Simulation summary

r2SCAN predicts that BaPbSn2O6 in P4/mmm (on the lattice of BaPbTi2O6) has a mean NN distance of 2.150 Å and an average distance from the Sn site to its 6 nearest neighbors of 1.993 Å.
r²SCAN+D3(BJ)-ATM gives δ-GaSe in P63mc (+1.2% biaxial strain in the (0001) plane) (remark: doubtful) an average ε∞ of 6.787 and a zero-frequency electronic refractive index (directional average) of 2.605. Experiment gives unstrained GaSe (phase not stated) an electronic permittivity of 6.55 and a refractive index of 3 (at 514 nm, coarsely rounded value).
BLYP gives Ni2GeSi in P21 (remark: doubtful: it includes the strain energy of another functional's geometry) an E_f of 0.00 eV atom⁻¹.
MACE-MPA-0 (machine-learned potential) gives ZnGeCl6 in R-3 (remark: without LO-TO splitting) a highest phonon wavenumber at q = 0 (without LO–TO splitting) of 300 cm-1.
PBE+D3(BJ) predicts that Mo2SSe3 in P3m1 (+3.6% uniaxial strain along [0001]) has a CBM effective mass of 0.69 mₑ.
PBEsol+D3 predicts that BiTeBr in Pnma has a CBM effective mass of 0.25 mₑ. Experiment gives BiTeBr (P3m1) an electron mass of 0.16 m_e (in the basal plane, Shubnikov-de Haas oscillations).
HSE06@PBE gives KLuS2 in R-3m (at 0.5 GPa) a computed Eg (direct) of 4.322 eV.
PET-MAD-S 1.6 (machine-learned potential) gives rock-salt AlSb in Fm-3m an atomic volume of 23.5 A^3/atom. Experimentally, AlSb (F-43m) has a volume of 28.86 Å³/atom (diffraction).
r2SCAN predicts that FePI in Pmn21 (-2% uniaxial strain along [010]) has an atomic volume of 18.0 A^3/atom.
LDA gives Ni3Cu3InBi in Pm (-0.5% biaxial strain in the (001) plane) a near-Fermi-level density of states (DOS, window half-width ≈ 0.2 eV) of 0.531 states/eV per atom, a total energy per atom referenced to zero strain of 0.422 meV per atom and an average of the two in-plane principal stresses (tension taken as positive) of -0.996 GPa.
r2SCAN predicts that LaSb2As3 in P-6m2 (+0.75% biaxial strain in the (10-10) plane) (remark: doubtful) has a near-Fermi-level density of states (DOS, window half-width ≈ 0.2 eV) of 0.289 states/eV per atom.
PBE+D3(BJ) predicts that Al8Te3Se3S2 in Pm has a computed Eg (direct) of 0.829 eV.
PBEsol predicts that γ-Nb4N3 (+3% biaxial strain in the (001) plane) has a strain component in the direction normal to (001) of -1.293 %.
PBEsol predicts that KPtS6I in P-31c has an atomic volume of 26.9 A^3/atom.
PBEsol gives Mg6ZnO7 in R-3m (-2.25% biaxial strain in the (10-10) plane, other dimensions held) a reciprocal of the direction-averaged inverse hole effective mass of 1.633 mₑ, a total energy per atom referenced to zero strain of 13.50 meV per atom and an average of the two in-plane principal stresses (tension taken as positive) of -10.40 GPa.
PBE gives Fe2PtCo in I4/mmm a near-Fermi-level density of states (DOS, window half-width ≈ 0.2 eV) of 1.011 states/eV per atom, a mean carrier speed at the Fermi energy of 3.246 10⁵ m/s, a DOS spin polarization near EF of -40.24 % and a maximum spin magnetic moment on a single atom of 2.682 μB.
SCAN gives Pb2ZrRuO6 in Fm-3m (on the lattice of Ba2ZrRuO6) a computed band gap of 0.00 eV.
GLLB-SC gives PbFCl in F-43m (on the lattice of BaFCl) a computed Eg (direct) of 6.658 eV. Measurements on unstrained PbFCl (P4/nmm) find an optical gap of 4.59 eV (single crystal, transmission edge).
PBE+D3(BJ) gives MgZnO2 in P3m1 a computed band gap of 1.90 eV. In the lab, Mg0.5Zn0.5O (alloy) shows a band gap of 4.5 eV (film).
PBE predicts that In4PAs2Sb in Pm has an atomic volume of 30.4 A^3/atom.
r²SCAN+D4 predicts that α-LiH2N (-4.5% biaxial strain in the (110) plane) has a CBM effective mass of 0.56 mₑ.
SevenNet-0 (machine-learned potential) gives cubic perovskite KCdF3 an E_f of -2.42 eV atom⁻¹.
r²SCAN+rVV10+SOC predicts that AgYF2I2 in R3m has a reciprocal of the direction-averaged inverse hole effective mass of 0.602 mₑ.
PBE+D3(BJ) gives GeSSe in P3m1 (-1.6% biaxial strain in the (0001) plane) a unit-cell parameter a of 3.449 Å, a lattice constant c of 5.917 Å, a mass density of 5.003 g cm⁻³, a mean NN distance of 2.462 Å, a minimum first-shell coordination distance d_min of Se of 2.522 Å and a longest Se–neighbour distance in the first coordination sphere of 2.522 Å. In experiments on unstrained GeSSe (α), the density is 4 g/cm³.
PET-MAD-S 1.6 (machine-learned potential) gives SnSi4Ge5 in I-4 an atomic volume of 22.6 A^3/atom.
PBEsol gives ZrHfSiO6 in P2 (+4.5% uniaxial strain along [010]) a CBM effective mass of 0.64 mₑ.
HSE06@PBE gives Zn3SO2 in Cmc21 (+1.5% biaxial strain in the (001) plane) (remark: doubtful: the step to a band edge, which was taken from another method's bands, may not hold here) a computed band gap of 2.58 eV.
r²SCAN+D4 gives Ga2PAs in P3m1 a minimum optical phonon frequency ω_min at the Γ point (imaginary modes negative) of 97.01 cm-1.
PBE predicts that MgZn2O3 in P3m1 (at 2 GPa) has an atomic volume of 12.1 A^3/atom.
PBEsol gives Li2TaNbS6 in R-3 (-1.5% uniaxial strain along [0001], other dimensions held) a computed band gap of 0.00 eV.
BLYP gives AgGaOS in P3m1 (remark: doubtful) a mean carrier speed at the Fermi energy of 2.483 10⁵ m/s.
rev-vdW-DF2 gives Ge5O6 in P21/c a computed band gap of 2.15 eV.